Within r²SCAN+rVV10, ZrTi2Si2Ge (Cmmm) (at 10 GPa) is found to have an average DOS within approximately ±0.2 eV of the Fermi level of 0.470 states/eV per atom. Within r²SCAN, Sr3HfTi2O9 (Cmmm) is found to have a ΔEf of -3.56 eV atom⁻¹. YHg (R-3m) was studied in LDA, where its average DOS within approximately ±0.2 eV of the Fermi level equals 0.835 states/eV per atom, its mean magnitude of the group velocity on the Fermi surface equals 5.261 10⁵ m/s, its isotropic shear modulus μ (Hill approximation) equals 24.56 GPa, its VRH Young's modulus equals 66.04 GPa, its energy per atom referenced to the CsCl-type structure equals 180.2 meV/atom and its isotropic Poisson ratio (VRH) equals 0.344. Cs2SrV4O12 (P4/mmm) (uniaxial strain ∥ [001]: -1.5%) was studied in GGA-PBEsol, where its calculated energy band gap equals 2.59 eV. Hf2ZrS6 (Immm) was studied in MACE-MPA-0 (machine-learned potential), where its volume equals 20.3 A^3/atom. rhombohedral BaTiO3 (R3m) was studied in MACE-MPA-0 (machine-learned potential), where its isotropic shear modulus μ (Hill approximation) equals 49.02 GPa, its VRH Young's modulus equals 126.9 GPa, its elastic stiffness c11 equals 230.6 GPa, its elastic stiffness c12 equals 66.80 GPa, its elastic stiffness c13 equals 30.62 GPa and its elastic stiffness c33 equals 212.8 GPa. Experimentally, BaTiO3 (P4mm) has a shear modulus of 37 GPa (298 K) and a Young's modulus of 110 GPa. Within HSE06@PBE, Na2HPO4 (P2_1) (uniaxial strain ∥ [010]: -1%) is found to have a calculated energy band gap of 6.85 eV. ZnMn2O4 (Imma) (+0.5% equibiaxial strain in (001)) was studied in GGA-PBE, where its longest O–X distance (X = first-shell neighbor) equals 2.196 Å. cubic double perovskite Ba2YNbO6 was studied in r²SCAN, where its isotropic shear modulus μ (Hill approximation) equals 85.04 GPa, its VRH Young's modulus equals 214.1 GPa, its elastic stiffness c11 equals 293.5 GPa, its elastic stiffness c12 equals 75.12 GPa and its elastic stiffness c44 equals 71.90 GPa. When it is measured, the Young's modulus is 217 GPa (nanoindentation). Within GGA-PBE, ZrN (P63/mmc) (+1.5% shear strain between [11-20] and [0001]) is found to have a ⟨dNN⟩ of 2.279 Å, a shortest N nearest-neighbour distance of 2.279 Å and a longest N–X distance (X = first-shell neighbor) of 2.308 Å. CoIr3Ni2Si3 (P3m1) was studied in GGA-PBE, where its ΔEf equals -0.12 eV atom⁻¹. ScBiFe2O6 (R3) (+4.5% biaxial strain in the (0001) plane) was studied in GGA-PBEsol, where its cell parameter a equals 5.520 Å. Within Stillinger-Weber (force field), 15R-ZnS (R3m) (-3.6% uniaxial strain along [11-20], other dimensions held) is found to have an energy difference ΔE with respect to the unstrained lattice of 13.04 meV/atom and a σ (uniaxial, tension positive) of -7.201 GPa. Within PET-MAD-S 1.6 (machine-learned potential), SrPbTi2O6 (P4/mmm) (-0.75% equibiaxial strain in (001)) is found to have an energy difference ΔE with respect to the unstrained lattice of 1.517 meV/atom and a half-trace of the in-plane stress tensor (compression negative) of -2.735 GPa. Within GGA-PBEsol, Ga5AlP6 (Cm) is found to have a mean distance between the phosphorus site and the 4 closest atoms of 2.357 Å. LiCuS (F-43m) was studied in GGA-PBEsol, where its cell parameter a equals 5.483 Å, its mass density equals 4.132 g/cc, its ⟨dNN⟩ equals 2.374 Å, its shortest Cu nearest-neighbour distance equals 2.374 Å and its longest Cu–X distance (X = first-shell neighbor) equals 2.374 Å.